Calculated properties

Compound, Space group, System, Theory, Remark, Result, lab value
Ge2As2S2Te3, Cm, -, GLLB-SC, -, computed smallest direct gap 0.554 eV, -
C2MoTa, #123, -, optB86b-vdW, -, formation energy -0.30 eV/atom, -
SrBaDySbO6, F-43m, -, MACE-MPA-0 (machine-learned potential), -, cell volume per atom 15.1 Å³ per atom, -
Sc2CaSnO6, R3, -, PBE, -, "ρ 4.466 g/cm3; mean nearest-neighbour distance 2.095 angstrom; a-axis length 5.499 angstrom; lattice parameter c 14.68 angstrom; ⟨d_NN⟩ (Ca site, 3-fold coordination) 2.285 angstrom", -
C2SiTi, #156, -, r2SCAN, -, computed bandgap 1.17 eV, -
TiTa, Pm-3m, -, PBE, -, average DOS within approximately ±0.2 eV of the Fermi level 2.061 states/eV per atom; ⟨v_F⟩ 3.643 10⁵ m/s; E − E(P-6m2) -34.42 meV/atom, -
LuO6Sc2Y, #121, -, PBE, -, cell volume per atom 12.5 Å³ per atom, -
alpha-NaOH, Cmcm, "+4.5% biaxial strain in the (001) plane, other dimensions held", GW (G₀W₀@PBE), -, computed smallest direct gap 5.560 eV, -
ruthenium monosilicide (RuSi), #198, at the lattice parameters of CoSi, r2SCAN, -, ν (Hill average) 0.334; longitudinal sound speed in the polycrystalline material 9.319 km/s; polycrystalline transverse sound velocity 4.654 km/s; θ_D from the mean sound velocity 709.3 K, -
brucite-type CdH2O2, -, "uniaxial ε_[0001] = -1.5%, ε_⊥ = 0", GW (G₀W₀@PBE), -, computed smallest direct gap 3.786 eV, -
Hf2O8TiW, #6, "-2.4% (001) biaxial strain, out-of-plane dimension fixed", PBEsol, -, average DOS within approximately ±0.4 eV of the Fermi level 0.349 states/eV per atom; maximum local spin moment 0.000 μB; strain energy E_s 22.66 meV/atom; ⟨σ_∥⟩ (tension positive) -13.21 GPa, -
BiCs2CuI6, #123, -, PET-MAD-S 1.6 (machine-learned potential), -, cell volume per atom 42.9 Å³ per atom, -
Al5As3GaP3, #156, -, GFN1-xTB (tight binding), -, elastic stiffness constant C44 28.19 GPa; ν (Hill average) 0.290; calculated Vickers hardness (empirical relation) 4.979 GPa; longitudinal sound speed in the polycrystalline material 5.783 km/s; polycrystalline transverse sound velocity 3.147 km/s; θ_D from the mean sound velocity 374.7 K, -
C15 CeMg2, -, -, MACE-MPA-0 (machine-learned potential), -, formation energy 0.02 eV/atom, -
hcp Al, P63/mmc, started as hcp, PW91, -, average DOS within approximately ±0.2 eV of the Fermi level 0.419 states/eV per atom; ⟨v_F⟩ 14.63 10⁵ m/s, -
CoNi6Pt, #123, -, EAM (force field), -, elastic stiffness constant C44 112.3 GPa, -
zinc-blende LiI, F-43m, -, PBEsol, without LO-TO splitting, highest phonon wavenumber at q = 0 (without LO–TO splitting) 270 cm⁻¹, "LiI (Fm-3m): highest zone-centre phonon = 144 cm⁻¹ (film, far-infrared transmission)"
GeInSc, #216, -, PBE, -, formation energy 0.12 eV/atom, -
Ge3Si6Sn7, #6, "+3% (010) biaxial strain, out-of-plane dimension fixed", r2SCAN, -, mean nearest-neighbour distance 2.576 angstrom; shortest center-to-vertex distance in the Ge coordination polyhedron 2.538 angstrom; longest Ge–X distance (X = first-shell neighbor) 2.786 angstrom, -
AgPdSiTi, #216, -, PET-MAD-S 1.6 (machine-learned potential), -, cell volume per atom 15.0 Å³ per atom, -
Ge3Si, #156, +1.5% equibiaxial strain in (0001), PBEsol0, -, computed smallest direct gap 1.315 eV, -
Al2GaInO6, #146, -, WC, -, cell volume per atom 9.9 Å³ per atom, -
Ga2BAs3, Imm2, -, PET-MAD-S 1.6 (machine-learned potential), -, formation energy -0.23 eV/atom, -
InGaZnO4, R3m, +0.75% biaxial strain in the (0001) plane, PBE+D3(BJ), doubtful, directional harmonic mean hole mass ⟨1/m_h*⟩⁻¹ 0.972 m_e, -
delta′-NbN, P63/mmc, +0.8% uniaxial strain along [1-100], r2SCAN, -, average lateral strain -0.278 %, -
Re2TaV, #10, -, PBE, -, "⟨d_NN⟩ (V site, 8-fold coordination) 2.697 angstrom", -
Ga4InP2Sb3, #160, -1.5% equibiaxial strain in (0001), PBEsol, -, average DOS within approximately ±0.2 eV of the Fermi level 0.030 states/eV per atom; strain energy E_s 5.143 meV/atom; ⟨σ_∥⟩ (tension positive) -2.062 GPa, -
GeY3SbS7, P3m1, -, vdW-DF-cx, -, CBM effective mass 0.39 m_e, -
InN8ScY6, #12, -, r2SCAN, -, a-axis length 22.24 angstrom; b 3.416 angstrom; lattice parameter c 5.927 angstrom; ρ 5.965 g/cm3; mean nearest-neighbour distance 2.387 angstrom; angle between the a and c axes of the conventional cell 95.35 °, -
indium(II) sulfide (InS), -, "nanosheet, at the lattice parameters of InSe", PBE, -, ionization potential (IP) 6.13 eV, -
CaH9Re, #194, -, PBE, -, elastic stiffness constant C13 23.62 GPa; elastic stiffness constant C33 98.46 GPa; elastic stiffness constant C44 3.71 GPa, -
tetragonal zirconium oxide sulfide, #129, uniaxial strain ε = +1% along [110], PW91, -, directional harmonic mean hole mass ⟨1/m_h*⟩⁻¹ 0.468 m_e, -